* NbTaK₂O₆ (space group P4mm, No. 99), +1.5% uniaxial strain along [100]: PET-MAD-S 1.6 (machine-learned potential) cell volume per atom 13.0 Å3/atom
* Mg₂SiO₄ (space group I4/mmm, No. 139), at 5 GPa: GGA-PBE cell volume per atom 9.2 Å3/atom [experiment: Mg2SiO4 (Pnma) at ambient pressure: volume 10.37 Å³/atom (295 K, diffraction)]
* Al4Sb3Bi (space group P-4m2): SevenNet-0+D3(BJ) (machine-learned potential) Hill-averaged shear modulus GH 16.40 GPa, VRH Young's modulus 44.59 GPa, single-crystal elastic constant C11 76.11 GPa, single-crystal elastic constant C12 37.29 GPa, single-crystal elastic constant C13 44.55 GPa, single-crystal elastic constant C33 70.28 GPa
* Hf₂FeLiO₆ (space group Pmm2, No. 25), at 8 GPa: LDA density of electronic states g(E) within roughly 0.2 eV on either side of the Fermi level 0.163 states/eV per atom, degree of spin polarisation around EF -54.88 %, maximum spin magnetic moment on a single atom 3.907 Bohr magnetons
* Sn₄C₃Ge (space group R3m, No. 160), +2.4% biaxial strain in the (0001) plane, other dimensions held: LDA (remark: doubtful) total energy per atom referenced to zero strain 13.71 meV per atom
* 3R-WS₂ (space group R3m, No. 160): GW (G0W0 from PBE) calculated Eg 1.27 eV [experiment: optical gap 2.07 eV (3R)]
* Ta₅ZrHf₄Si₆ (space group P3, No. 143): PET-OMat-S (machine-learned potential) Hill-averaged shear modulus GH 75.60 GPa, VRH Young's modulus 195.2 GPa, single-crystal elastic constant C11 286.2 GPa, single-crystal elastic constant C12 124.2 GPa, single-crystal elastic constant C13 78.48 GPa, single-crystal elastic constant C33 271.2 GPa
* γ-Ni₂SiO₄, spins ferromagnetic: RPBE maximum spin magnetic moment on a single atom 1.618 Bohr magnetons [experiment: Ni2SiO4 (Pnma): ordered moment 2.03 μB (for Ni, 2 K, neutron powder diffraction)]
* NaBiTe2 (space group P3m1): GGA-PBE hole conductivity effective mass (directional harmonic mean) 0.351 m_e
* CuCdS₂ (space group P3m1, No. 156): GGA-PBEsol lowest ω_opt(Γ) (< 0 if imaginary) 50.06 cm^-1
* AlMn₂Nb (space group Fm3̄m, No. 225): GGA-PBE cell volume per atom 13.5 Å3/atom
* MnK₂PI (space group Ima2, No. 46), no spin: r²SCAN (remark: doubtful: it includes the strain energy of another functional's geometry) E − EFM (FM-initialized reference) 2441 meV per Mn atom
* SnZrSe₄, 2D sheet, +1% uniaxial strain along a shortest lattice vector, other dimensions held: WC density of electronic states g(E) within roughly 0.2 eV on either side of the Fermi level 0.207 states/eV per atom
* Mg2Pb3S4Se (space group Imm2): GGA-PBEsol longest Pb–X distance (X = first-shell neighbor) 3.158 Å
* Mo₃WO₈ (space group R3̄, No. 148): MACE-MPA-0 (machine-learned potential) Hill-averaged shear modulus GH 94.55 GPa, VRH Young's modulus 250.0 GPa, single-crystal elastic constant C11 391.0 GPa, single-crystal elastic constant C12 188.4 GPa, single-crystal elastic constant C13 154.1 GPa, single-crystal elastic constant C33 342.6 GPa
* ZrHf₂C₃ (space group P3̄m1, No. 164): LDA density of electronic states g(E) within roughly 0.2 eV on either side of the Fermi level 0.148 states/eV per atom